trigonal ordered Hg<sub>0.5</sub>Cd<sub>0.5</sub>Se [P3m1], lattice parameters set to HgMgSe<sub>2</sub> values by DFT (PBE) (remark: without LO-TO splitting) → maximum zone-center phonon frequency (no LO-TO splitting) 189 cm-1
rhombohedral MgSiCSe [R3m], lattice parameters set to MgGeCSe values by DFT (PBEsol) (remark: without LO-TO splitting) → maximum zone-center phonon frequency (no LO-TO splitting) 969 cm-1
KLaZrO4 [P4/nmm], on the lattice of KLaTiO4 by MACE-MPA-0 (machine-learned potential) (remark: without LO-TO splitting) → maximum zone-center phonon frequency (no LO-TO splitting) 833 cm-1
cubic ordered Al<sub>0.75</sub>In<sub>0.25</sub>As [P-43m], lattice parameters set to InGa<sub>3</sub>As<sub>4</sub> values by PET-MAD-S 1.6 (machine-learned potential) (remark: without LO-TO splitting) → maximum zone-center phonon frequency (no LO-TO splitting) 361 cm-1
trigonal MgCuSe<sub>2</sub> [P3m1] by PET-MAD-S 1.6 (machine-learned potential) (remark: without LO-TO splitting) → maximum zone-center phonon frequency (no LO-TO splitting) 292 cm-1
TmHg [Pm-3m] by DFT-LDA (remark: without LO-TO splitting) → maximum zone-center phonon frequency (no LO-TO splitting) 92 cm-1
NbTiS<sub>4</sub>, atomically thin sheet by MACE-MPA-0 (machine-learned potential) (remark: without LO-TO splitting) → maximum zone-center phonon frequency (no LO-TO splitting) 342 cm-1
orthorhombic GaAlPSb [Pmm2] by DFT (PBE) (remark: without LO-TO splitting) → maximum zone-center phonon frequency (no LO-TO splitting) 379 cm-1
rhombohedral InBP<sub>2</sub> [R3m] by PET-MAD-S 1.6 (machine-learned potential) (remark: without LO-TO splitting) → maximum zone-center phonon frequency (no LO-TO splitting) 718 cm-1
rhombohedral ordered Ga<sub>0.5</sub>Al<sub>0.5</sub>Sb [R3m], (0001) plane strained biaxially by -1.2% by DFT (PBEsol) (remark: without LO-TO splitting) → maximum zone-center phonon frequency (no LO-TO splitting) 321 cm-1
1T-RhTe2 [P-3m1], +1.2% biaxial strain in the (0001) plane by PET-MAD-S 1.6 (machine-learned potential) (remark: without LO-TO splitting) → maximum zone-center phonon frequency (no LO-TO splitting) 177 cm-1
orthorhombic PbTaGe<sub>2</sub> [Pmm2] by PET-OMAD-S (machine-learned potential) (remark: without LO-TO splitting) → maximum zone-center phonon frequency (no LO-TO splitting) 264 cm-1
hexagonal diamond Si by PET-OMAD-S (machine-learned potential) (remark: without LO-TO splitting) → maximum zone-center phonon frequency (no LO-TO splitting) 500 cm-1 [measured: highest zone-centre phonon = 516 cm⁻¹ (4-layer polytype, powder, Raman at room temperature)]
In2PSb [P3m1] by DFT (PBEsol) (remark: without LO-TO splitting) → maximum zone-center phonon frequency (no LO-TO splitting) 292 cm-1
orthorhombic HfTiNb<sub>2</sub>N<sub>4</sub> [Pmm2] by MACE-MPA-0 (machine-learned potential) (remark: without LO-TO splitting) → maximum zone-center phonon frequency (no LO-TO splitting) 607 cm-1
NbZrN2 [P4/mmm], on the lattice of HfZrN2 by r2SCAN meta-GGA (remark: without LO-TO splitting) → maximum zone-center phonon frequency (no LO-TO splitting) 477 cm-1
AlBP2, sheet by DFT (PBEsol) (remark: without LO-TO splitting) → maximum zone-center phonon frequency (no LO-TO splitting) 861 cm-1
monoclinic ordered GaP<sub>0.2</sub>As<sub>0.8</sub> [Cm] by MACE-MPA-0 (machine-learned potential) (remark: without LO-TO splitting) → maximum zone-center phonon frequency (no LO-TO splitting) 335 cm-1
MgCd2ZnSe4 [I-4] by DFT (PBE) (remark: without LO-TO splitting) → maximum zone-center phonon frequency (no LO-TO splitting) 276 cm-1
InS, atomically thin sheet, in-plane uniaxial ε = +1.5%, ⊥ shortest lattice translation by DFT (PBE) (remark: without LO-TO splitting) → maximum zone-center phonon frequency (no LO-TO splitting) 275 cm-1
InCuO [P4322] by MACE-MPA-0 (machine-learned potential) (remark: without LO-TO splitting) → maximum zone-center phonon frequency (no LO-TO splitting) 499 cm-1
cubic In<sub>2</sub>O [Pn-3m] by PET-OMAD-S (machine-learned potential) (remark: without LO-TO splitting) → maximum zone-center phonon frequency (no LO-TO splitting) 326 cm-1
alpha-LiGaO<sub>2</sub> by PBE+D3(BJ) (remark: without LO-TO splitting) → maximum zone-center phonon frequency (no LO-TO splitting) 563 cm-1
KTaO3 [Pm-3m], +3% uniaxial strain along [110], other dimensions held by DFT (PBEsol) (remark: without LO-TO splitting) → maximum zone-center phonon frequency (no LO-TO splitting) 518 cm-1 [measured: unstrained KTaO3 (Pm-3m): highest zone-centre phonon = 543 cm⁻¹ (powder, 300 K, infrared reflectivity)]